* P2Te4O13 (P2_1/c, no. 14): r2SCAN optical dielectric constant 4.05
* RbCuO (Cmcm): r2SCAN+rVV10 atomic volume 22.9 A^3/atom [experiment: RbCuO (I4/m): volume = 22.12 Å³/atom (diffraction)]
* LuGe3 (Cmcm, no. 63): r2SCAN+rVV10 formation enthalpy -0.44 eV per atom
* YIrB2 (Pnma): r2SCAN crystal density 10.03 g/cm3, energy above the convex hull of competing phases -31 meV per atom, atomisation energy per atom 6.71 eV per atom, DOS(EF) 0.12 per eV per atom
* YScAu2Si2 (P-6m2): r2SCAN formation enthalpy -0.86 eV per atom
* LaMg2Ni (Cmcm, no. 63): r2SCAN atomic volume 22.3 A^3/atom [experiment: volume = 22.75 Å³/atom (diffraction)]
* LuSCl (Pmmn, no. 59), temperature: 300: Boltzmann equation in PET-MAD, on a structure that the potential relaxed and DFT didn't average κL at 300 K (MLIP, BTE) 6.52 W/(m K), MLIP-BTE lattice thermal conductivity κL in the best-conducting direction at 300 K 10.98 W/(m K), lattice thermal conductivity along the least conductive direction at 300 K (BTE, machine-learned potential) 0.66 W/(m K), κL anisotropy (max/min) at 300 K from the phonon BTE with an ML potential 16.55, isotropic average of κl at 300 K in the absence of isotopic disorder (MLFF-based Boltzmann transport calculation) 6.59 W/(m K), avg. phonon linewidth/frequency (300 K, BTE, ML potential) 1.5 %
* ScZrP (Pnma, no. 62): PBEsol atomic volume 17.6 A^3/atom
* PbSb2S4 (R-3m, no. 166): HSE06 computed smallest direct band-gap energy Eg,dir 0.87 eV [experiment: PbSb2S4 (zinkenite, F5_6 orthorhombic, Pnma): band gap = 1.38 eV (77 K, photoconductivity spectra)]
* La2O2(SO4) (C2/c, no. 15): r2SCAN+D4 (remark: without LO-TO splitting) top zone-centre optical mode 1151 cm⁻¹
* Cs6OSe2 (P-3m1, no. 164): HSE06+D3 net magnetization 0.00 μB/atom
* ordered Mg0.5Cd0.5O (Pna2_1, no. 33), start: r²SCAN: GW (G0W0@r2SCAN) computed VBM–CBM gap 3.37 eV
* SrGeS2 (P2_1/m, no. 11): r2SCAN formation enthalpy -1.39 eV per atom
* AuTe2Cl (Cmcm, no. 63): rev-vdW-DF2 formation enthalpy -0.28 eV per atom
* BaCeN2 (P6_3/mmc, no. 194), temperature: 300: Boltzmann equation in PET-OMat, on a structure that the potential relaxed and DFT didn't average κL at 300 K (MLIP, BTE) 2.53 W/(m K), MLIP-BTE lattice thermal conductivity κL in the best-conducting direction at 300 K 2.92 W/(m K), lattice thermal conductivity along the least conductive direction at 300 K (BTE, machine-learned potential) 2.34 W/(m K), κL anisotropy (max/min) at 300 K from the phonon BTE with an ML potential 1.25, isotropic average of κl at 300 K in the absence of isotopic disorder (MLFF-based Boltzmann transport calculation) 2.54 W/(m K), avg. phonon linewidth/frequency (300 K, BTE, ML potential) 6.3 %
* Ni2AlSi (P4/mmm, no. 123): PBEsol ρ(300 K) for 8 nm × 8 nm wire 19.9 micro-ohm cm
* Y2Co3Al9 (Cmcm, no. 63): r2SCAN, quasi-harmonic to first order r2SCAN-calculated average linear thermal expansivity at T = 300 K 10.0 10⁻⁶/K, linear thermal expansivity α averaged from 300 K to 1000 K using the r2SCAN meta-GGA 10.9 10⁻⁶/K, r2SCAN-calculated mean Grüneisen constant at 300 K 1.46, constant-volume thermal pressure coefficient at 300 K from the r2SCAN functional 3.47 MPa/K
* W2O3N2 (P2/c, no. 13): r2SCAN computed smallest direct band-gap energy Eg,dir 1.72 eV
* KGa2AlF6 (Fm-3m): r2SCAN optical dielectric constant 2.79, lowest optical phonon frequency at Γ -104 cm⁻¹, highest phonon frequency at Γ with the non-analytical term correction 646 cm⁻¹
* BaCaZnP2 (Cmc21): r2SCAN crystal density 4.07 g/cm3, energy above the convex hull of competing phases -30 meV per atom, atomisation energy per atom 3.63 eV per atom
* Pb5Hg2Pd4Se5 (P4/mmm, no. 123): r2SCAN transport spin polarization (negative if minority spins dominate) 0.0 %, lowest intraband plasma frequency over all polarization directions 1.85 eV, maximum plasma frequency over all directions 2.40 eV, resistivity–MFP product 45.4 10⁻¹⁶ Ω m², (ρλ)_min (best transport axis) 39.8 10⁻¹⁶ Ω m², ρλ figure of merit along the least favorable axis 63.4 10⁻¹⁶ Ω m²
* B2 KF: r2SCAN+rVV10 crystal density 3.08 g/cm3, energy above the convex hull of competing phases 38 meV per atom, atomisation energy per atom 3.83 eV per atom [experiment: KF (Fm-3m): cohesive energy = 731 kJ/mol (heats of formation); KF (cubic, Fm-3m): density = 2.48 g/cm³ (298 K)]
* Cs2ThCl6 (P-3m1, no. 164): r2SCAN electronic part of the relative permittivity at the r²SCAN level 2.83
* Zr3Po3Cl14 (P-1, no. 2): HSE06+D3 formation enthalpy -1.60 eV per atom